| Crystal | Symmetry | Functional | Volume [Å³ per atom] | measured |
|---|---|---|---|---|
| Pd3Gd | Pm-3m | DFT-LDA | 16.4 | volume = 16.98 Å³/atom (diffraction) |
| KF (potassium fluoride) | Fm-3m | r2SCANh | 18.7 | volume = 19.11 Å³/atom (diffraction) |
| tetragonal trizinc diphosphide | - | r2SCANh | 18.3 | volume = 18.59 Å³/atom (diffraction) |
| YNaTe4O10 | P42/nbc | HSE06 hybrid DFT | 17.1 | volume = 16.82 Å³/atom (298 K, diffraction) |
| tolbachite (cupric chloride) | - | PBE+D3 | 21.7 | volume = 21.92 Å³/atom (diffraction) |
| thortveitite-type manganous pyrophosphate | C2/m | r2SCANh | 11.4 | volume = 11.45 Å³/atom (diffraction) |
| alpha-SnS | Pnma | r2SCAN meta-GGA | 25.5 | volume = 24.31 Å³/atom (diffraction) |
| FeSi2 (iron disilicide) | Cmce | DFT (PBEsol) | 12.2 | volume = 12.54 Å³/atom (diffraction) |
| Cs2MgSn3Se8 | P212121 | HSE06+D3 | 31.6 | volume = 33.29 Å³/atom (293 K, diffraction) |
| Li2Mo2O11Se2 | Pmn21 | BLYP | 14.3 | - |
| cubic niobium mononitride | - | PET-OMATPES (a learned potential that was trained on r2SCAN), at its own relaxed structure and not DFT's | 11.0 | volume = 10.50 Å³/atom (diffraction) |
| cubic double perovskite strontium aluminum niobate | - | DFT (PBEsol) | 11.7 | - |
| rock-salt SrSe | Fm-3m | BLYP | 32.6 | volume = 30.23 Å³/atom (diffraction) |
| bixbyite-type thulium sesquisulfide | - | AM05 | 23.9 | volume = 24.35 Å³/atom (diffraction) |
| Cu3Ba2NaS5 | C2/m | DFT (PBEsol) | 20.5 | volume = 21.12 Å³/atom (150 K, diffraction) |
| rocksalt lithium chloride | - | MS2 | 16.4 | volume = 17.00 Å³/atom (diffraction) |
| PbTaSe2 | P-6m2 | rev-vdW-DF2 | 24.4 | volume = 23.96 Å³/atom (diffraction) |
| EuB6 (europium hexaboride) | Pm-3m | HSE06+D3 | 10.1 | volume = 10.51 Å³/atom (diffraction) |
| Ti2Na2As2O | I4/mmm | HSE06 hybrid DFT | 17.9 | - |
| Pb2Pd | I4/mcm | DFT (PBEsol) | 22.9 | volume = 22.95 Å³/atom (diffraction) |
| CrS | C2/c | r2SCAN meta-GGA | 16.7 | CrS (P63/mmc): volume = 14.81 Å³/atom (diffraction) |
| trirutile zinc antimonate | - | DFT (PBEsol) | 11.4 | volume = 11.19 Å³/atom (diffraction) |
| Mn5Si3-type Zr5Si3 | - | optB88-vdW | 19.3 | volume = 18.71 Å³/atom (diffraction) |
| H3PO4 (orthophosphoric acid) | P21/c | r2SCAN0 | 10.0 | volume = 9.01 Å³/atom (295 K, diffraction) |
| LaNiC2 (lanthanum nickel dicarbide) | Amm2 | BLYP | 14.7 | - |
| Heusler Pd2LiGe | - | HSEsol | 13.2 | - |
| hexagonal close-packed ruthenium metal | - | r2SCAN, at 300 K with vibrations | 13.6 | volume = 13.55 Å³/atom (diffraction) |
| C14 ScFe2 | P63/mmc | BLYP | 14.4 | ScFe2 (Fd-3m): volume = 14.53 Å³/atom (diffraction) |
| NdFeO3 | Pnma | PBE+U | 12.3 | volume = 11.82 Å³/atom (293 K, diffraction) |
| stephanite (Ag5SbS4) | - | LAK | 23.5 | volume = 20.87 Å³/atom (diffraction) |
| L21 AlZrNi2 | - | vdW-DF2 | 15.2 | - |
| Mn2SiO4 (manganese(II) orthosilicate) | Pnma | optB86b-vdW | 11.5 | volume = 11.62 Å³/atom (diffraction) |